DFT results

With HSE06+D3(BJ), we obtain for C2Cl4S2 (P21/c) (at 6 GPa) a volume of 17.0 Å³/atom.

With r²SCAN+rVV10, we obtain for Zn₂TiO₄ (Fd3̄m) a volume of 10.6 Å³/atom. In experiments on Zn2TiO4 (P4322), the volume is 10.81 Å³/atom (diffraction).